DFT results

compound	space group	system	experiment	method	remark	result
Ba2YAlO5	Imma	-	-	DFT (PBEsol)	-	static dielectric constant κ 24.4
SrPdTe	I41md	-	-	DFT (r2SCAN)	-	theoretical minimum direct band gap 0.570 eV
gallium(II) sulfide	R-3m, rhombohedral	strained +2.25% in shear between [1-100] and [0001]	GaS (3-layer polytype, R-3m): band gap = 2.55 eV (film, room-temperature photoluminescence)	r2SCAN+rVV10	-	theoretical Eg 1.92 eV
ZrAg3NaTe4	P-43m, cubic	-	-	DFT (r2SCAN)	-	V/N 32.8 Å³/atom
Zr5Sn3O16	P1	-	-	rigid-ion Morse (force field)	doubtful: the cell isn't fully relaxed	transverse elastic wave velocity in the polycrystal 4.545 km/s; θD from elastic constants 672.6 K
ordered Sr0.75Ca0.25Se2	P2, monoclinic	-	-	hybrid DFT (HSE06)	without LO-TO splitting	highest-frequency Γ mode without LO–TO splitting 263 cm⁻¹
ZrNbGeS6	P3m1	-	-	rVV10	-	lowest ω_opt(Γ) (< 0 if imaginary) 27.03 cm⁻¹
CdYZn4	P6/mmm	on the lattice of MgYZn4	-	DFT (r2SCAN)	-	electronic DOS in a window of about ±0.2 eV centered on the Fermi energy 0.423 states/eV per atom; Drude plasma energy ħω_p averaged over directions 5.826 eV; ħω_p,ab 6.030 eV; Drude plasma energy ħω_p along the c axis 5.397 eV; bulk resistivity × MFP, directional mean 11.55 10⁻¹⁶ Ω m²; basal-plane ρλ 10.82 10⁻¹⁶ Ω m²
PtIr3Mo4	Cmm2, orthorhombic	-	-	PET-OMat-S (machine-learned potential)	-	lowest ω_opt(Γ) (< 0 if imaginary) 103.5 cm⁻¹
InRhNbLi	F-43m, cubic	-	-	PET-OMat-S (machine-learned potential)	-	bulk modulus 133 GPa
SnInRhRu	F-43m, cubic	-	-	HISS	-	elastic modulus C44 68.70 GPa; Hill-averaged Poisson ratio 0.344; longitudinal wave velocity of the polycrystalline aggregate 5.043 km/s; transverse elastic wave velocity in the polycrystal 2.457 km/s; θD from elastic constants 325.9 K
K4InI3Br2	C2/m	-	-	DFT (PBEsol)	without LO-TO splitting	highest-frequency Γ mode without LO–TO splitting 127 cm⁻¹
ZnSiPSb	Cc	+0.75% biaxial strain in the (001) plane	-	CHGNet 0.3.0 (machine-learned potential)	-	strain-induced change in total energy 0.372 meV per atom; mean biaxial stress (tension positive) 0.304 GPa
BaZnO2	Cmcm	+2% biaxial strain in the (010) plane	-	N12-SX	-	theoretical minimum direct band gap 3.842 eV
insoluble anhydrite (calcium sulphate)	-	uniaxial [100] strain of +1.6%, laterally clamped	-	DFT (LDA)	-	strain-induced change in total energy 1.473 meV per atom; longitudinal stress in uniaxial tension (+) or compression (−) 2.296 GPa
Al2Ag2Mg	C2/m, monoclinic	+3.6% equibiaxial strain in (001)	-	hybrid DFT (HSE06)	doubtful	strain-induced change in total energy 17.47 meV per atom
Li2Al2SeS3	C2	-	-	hybrid DFT (HSE06)	without LO-TO splitting	highest-frequency Γ mode without LO–TO splitting 438 cm⁻¹
SnPd	P63/mmc, hexagonal	-	-	DFT (PBEsol)	-	basal-plane ρλ 7.923 10⁻¹⁶ Ω m²; c-axis resistivity–mean free path product 14.16 10⁻¹⁶ Ω m²
Sn2NaAgI6	R3, rhombohedral	-	-	DFT (PBEsol)	-	average electron effective mass 0.44 m0
MgSrBa2	P4/mmm, tetragonal	-	-	DFT (r2SCAN)	-	resistivity ρ at 300 K 59.2 μΩ cm
GaB3Sb2As2	Cm, monoclinic	-2% [010] uniaxial strain	-	DFT (PBEsol)	without LO-TO splitting	highest-frequency Γ mode without LO–TO splitting 629 cm⁻¹
AlPt4Ti	Cmmm, orthorhombic	-	-	hybrid DFT (HSE06)	-	lowest ω_opt(Γ) (< 0 if imaginary) 63.90 cm⁻¹
Ag2ZnSiS4	I-4	-	-	DFT (PBEsol)	-	mh* (harmonic average over directions) 0.915 m0; shear modulus (VRH average) 21.09 GPa; VRH Young's modulus 57.76 GPa; elastic modulus C11 96.23 GPa; elastic modulus C12 66.34 GPa
orthorhombic IrV	-	uniaxial [010] strain of +2.4%, laterally clamped	-	PET-OMat-S (machine-learned potential)	-	lowest ω_opt(Γ) (< 0 if imaginary) 100.2 cm⁻¹